| formula | space group | case | theory | remark | result | experimental value |
|---|---|---|---|---|---|---|
| Zn3HgSe2Te2 | #38 | keeping the Cd3HgSe2Te2 lattice | sX-LDA | - | computed smallest direct gap 0.564 eV; median energy of the optical transitions 3.820 eV | - |
| ZnTa2O6 | #5 | +2.4% biaxial strain parallel to (001), zero out-of-plane strain | mBEEF | - | computed smallest direct gap 4.303 eV | unstrained ZnTa2O6 (Pbcn): band gap = 4.36 eV |
| C4H8I4Sn | #114 | - | r2SCAN+D3(BJ)-ATM | - | computed smallest direct gap 3.372 eV | - |
| KLaHf2O6 | #38 | - | LDA | - | computed smallest direct gap 3.748 eV | - |
| wurtzite-stannite Cu2ZnSiSe4 | - | under biaxial strain of +1% in the (010) plane | LDA | - | computed smallest direct gap 0.465 eV | unstrained Cu2ZnSiSe4 (wurtz-stannite, Pmn21): smallest direct gap = 2.35 eV (300 K) |
| C6H10Cl4N4Pt | #2 | at 3 gigapascals | HSE06+D3 | - | computed smallest direct gap 4.033 eV | - |
| Rb2CdSnTe4 | I-42m | - | HSE06 | - | computed smallest direct gap 1.974 eV; hole mass (harmonic mean over directions) 0.736 m_e | - |
| Rb2YBiS4 | #10 | - | r2SCAN | - | computed smallest direct gap 2.597 eV | - |
| Cu2GeSe3 | #36 | - | HSE06 | - | computed smallest direct gap 0.933 eV | Cu2GeSe3 (Imm2): band gap = 0.8 eV |
| Sr2Pb4O4BrCl3 | #1 | - | evGW0@r2SCAN | - | computed smallest direct gap 3.746 eV | - |
| TiO2 | #194 | at 6 gigapascals | r2SCANh | - | computed smallest direct gap 4.925 eV | TiO2 (anatase, I41/amd) at ambient pressure: smallest direct gap = 3.5 eV |
| LuInSe2 | #160 | - | PBEsol | - | computed smallest direct gap 1.453 eV | - |
| C15H26O3S | #1 | at 1 gigapascals | MGGAC | doubtful: the cell may not be fully relaxed | computed smallest direct gap 5.039 eV | - |
| C12H4I4Te2S4 | #2 | - | HSE06+D3(BJ) | - | computed smallest direct gap 1.445 eV | - |
| La2AgAs2O | #12 | uniaxial strain ε = -0.8% along [001] | r2SCAN | - | computed smallest direct gap 0.417 eV | - |
| CdIn2SiO6 | #146 | uniaxial strain ε = +4.5% along [0001] | HSE06 | - | computed smallest direct gap 2.798 eV | - |
| Ag2S | #63 | - | B1WC | - | computed smallest direct gap 2.101 eV | Ag2S (α, acanthite, P21/c): band gap = 0.9 eV (300 K, direct) |
| HfZrPdS6 | #1 | +2% biaxial strain parallel to (010), zero out-of-plane strain | HLE16 | - | computed smallest direct gap 1.184 eV | - |
| Mg2ZnHgSSe3 | Pm | at 4 GPa | GLLB-SC | - | computed smallest direct gap 2.049 eV | - |
| Sr2Sc2O5 | #12 | - | r2SCAN | - | computed smallest direct gap 4.353 eV | - |
| La3CuSnSe7 | P63 | - | PBEsol0 | - | computed smallest direct gap 3.049 eV | - |
| BaCuSeF | P4/nmm | - | LDA | - | computed smallest direct gap 1.330 eV | band gap = 3.0 eV (optical measurement) |
| BiS2 | #12 | - | evGW0@r2SCAN | - | computed smallest direct gap 1.787 eV | - |
| BaSr3Zr4O12 | #111 | under biaxial strain of +0.5% in the (001) plane | HSE06 | - | computed smallest direct gap 5.124 eV | - |
| RbHg2ScTe4 | I222 | - | rev-vdW-DF2 | - | computed smallest direct gap 1.389 eV | - |
| C2ZnN2 | #122 | at 8 gigapascals | HSE06+D3 | - | computed smallest direct gap 6.561 eV | - |
| K2ScInO4 | #187 | +2% biaxial strain parallel to (0001), zero out-of-plane strain | HSE06 | - | computed smallest direct gap 3.717 eV; energy relative to the unstrained cell 9.290 meV/atom; mean in-plane stress, positive in tension 5.332 GPa | - |
| BaCa2NP | #123 | at 4.5 gigapascals | HSE06 | - | computed smallest direct gap 0.431 eV | - |
| Mg2ZrGeO6 | #146 | - | PBEsol | - | computed smallest direct gap 4.297 eV | - |
| CrO2Cl2 | P21 | at 1 GPa | LDA | - | computed smallest direct gap 2.318 eV | - |
| InN | - | - | PBE0 | - | computed smallest direct gap 1.371 eV | band gap = 0.7 eV (300 K, direct) |
| Mg3CdSn2O6 | #99 | - | HSE06 | - | computed smallest direct gap 2.151 eV | - |